Computed values

r²SCAN predicts that the (110) surface of cubic K2SiF6 (space group Fm-3m) (5.7 Å film) has a surface energy of 0.22 J/m2.
PW91 gives a neutral native N interstitial (N(i)) in TiNb2CN2 (space group I4mm) (supercell of 30 atoms) a density of states within about 0.4 eV of the Fermi level of 0.394 states/eV per atom.
GGA-PBEsol gives Sn2SSe (space group R-3m) a lattice constant a of 4.129 Å, a lattice constant c of 20.21 Å, a density of 5.817 g/cm³, a mean distance to the nearest neighbour of 2.899 Å and a shortest distance between two atoms of 2.878 Å.
GGA-PBEsol predicts that Sc3Hf2ZrFeTe2 (space group Amm2) (remark: doubtful: it includes the strain energy of another functional's geometry) has an energy of mixing from Sc3Zr3FeTe2 and Sc3Hf3FeTe2 in the Amm2 structure of -17.06 meV/atom.
AM05 predicts that a neutral vacancy on the S sublattice (V(S)) in Pb2CdS2Se (space group P-3m1) (24 atoms per supercell, pure elements as reference) (remark: doubtful: it includes the strain energy of another functional's geometry) has a formation energy of 2.26 eV.
HSE predicts that a (100) slab of Mg3SSeTe (space group Imm2) (8.5 Å thin film) has an ionization energy of 6.14 eV.
r²SCAN predicts that Be2TeSe (space group P-4m2) has a mean electronic relative permittivity of 6.286 and a long-wavelength refractive index (mean over directions) of 2.507.
GGA-PBEsol predicts that the (100) surface of HgMg4Te5 (space group I-4) (20.4 Å film) has an ionization energy of 5.55 eV.
DFT-LDA gives a (100) slab of NiAl5 (space group C2/m) (6.7 Å thin film) a work function of 4.21 eV.
Experimentally, CaSi2 (6-layer polytype, R-3m) has a formation enthalpy of -113.4 kJ/mol, or -0.3918 eV/atom (powder, 298 K, Knudsen effusion mass spectrometry and microbalance). GGA-PBE predicts that EuGe2-type calcium disilicide (space group P-3m1) has a formation energy of -0.37 eV/atom.
SCAN gives a neutral vacancy on the Ti sublattice (V(Ti)) in TiMoNi4 (space group F-43m) (supercell of 24 atoms) a density of states within about 0.4 eV of the Fermi level of 1.058 states/eV per atom, a spin polarisation near the Fermi level of 5.01 %, a net spin moment of the cell of 9.839 μB and a largest spin moment on one atom of 0.809 μB.
GGA-PBE predicts that a neutral vacancy on the Ge sublattice (V(Ge)) in Co4GeSi3 (space group R3) (supercell of 32 atoms) (remark: doubtful: the moment doesn't fit the electron count, so bands are partly filled on this k-mesh) has a net spin moment of the cell of 3.69 μB and a largest spin moment on one atom of 0.422 μB.
PET-MAD-S 1.6 (machine-learned potential) gives Al10Sb5PAs4 (space group P1) a bulk modulus of 59 GPa.
r²SCAN gives a (110) slab of rock-salt scandium mononitride (space group Fm-3m) (9.6 Å thin film) (remark: doubtful: it includes the strain energy of another functional's geometry) a surface energy of 2.90 J/m2.
r²SCAN predicts that Ga5P2As2Sb (space group Imm2) (remark: doubtful: it includes the strain energy of another functional's geometry) has a formation energy of -0.40 eV/atom.
GGA-PBE predicts that zirconium monocarbide (space group P63/mmc) has a density of states within about 0.4 eV of the Fermi level of 0.116 states/eV per atom.
BLYP+D3 predicts that a neutral O vacancy (site 2 of 3) in SnSi3O8 (space group Immm) (36-atom cell, from the pure elements) (remark: doubtful: it includes the strain energy of another functional's geometry) has a formation energy of 3.13 eV.
In experiments on undoped H2NiO2 (P-3m1), the band gap is 3.5 eV (powder, UV-Vis diffuse reflectance edge). HSE predicts that a neutral vacancy on the O sublattice (V(O)) in H2NiO2 (space group P-3m1) (supercell of 45 atoms) has a calculated widest gap near the Fermi level of 4.166 eV, a calculated gap between filled and empty levels of 4.166 eV, a net spin moment of the cell of 18 μB and a largest spin moment on one atom of 1.737 μB.
vdW-DF2 gives Zn substituting for Al in RhCuAl4 (space group I422) (1 in 16) (remark: doubtful: it includes the strain energy of another functional's geometry) a substitution energy of 0.36 eV.
EAM (force field) predicts that a (100) slab of Fe4Co (space group C2/m) (6.9 Å thin film) has a surface energy of 1.65 J/m2.
r²SCAN+rVV10 gives a (010) slab of monoclinic dicopper tin trisulfide (17.2 Å thin film) an electron affinity of 4.90 eV.
PBE+D3(BJ) gives a free-standing 2D crystal of Pt3SSe5 (space group Cm) (1L nanosheet) a mean distance to the nearest neighbour of 2.476 Å, a height between the outermost atoms of 2.766 Å, a lattice constant a of 3.673 Å and a lattice constant b of 19.09 Å.
DFT-LDA gives a free-standing 2D crystal of NiSBr (space group Pmmn) (N = 2 layers) a calculated band gap of 0.00 eV.
r²SCAN predicts that a Ta dopant on a Zr site (Ta(Zr)) (site 2 of 2) in HfZrH4 (space group Imma) (site fraction 1/4) has a density of states within about 0.4 eV of the Fermi level of 0.248 states/eV per atom.